DFT results

Compound	Symmetry	Functional	Remark	Result	experimental value
monoclinic S4SnV	P2/m	DFT-LDA	not the ground state	magnetic moment 0.00 μB/atom	-
orthorhombic MgO4Sn3	Amm2	rev-vdW-DF2	-	formation enthalpy -1.70 eV/atom	-
Ag2MnSnS4	I-42m	revTPSS	doubtful	D(E) averaged from about 0.2 eV below to about 0.2 eV above EF 0.036 states/eV per atom; spin polarization near EF 19.69 %	-
CsCl-type CuTi	-	MACE-MPA-0 (machine-learned potential)	-	average volume per atom 14.6 Å^3/atom	CuTi (P4/mmm): volume 14.08 Å³/atom (diffraction)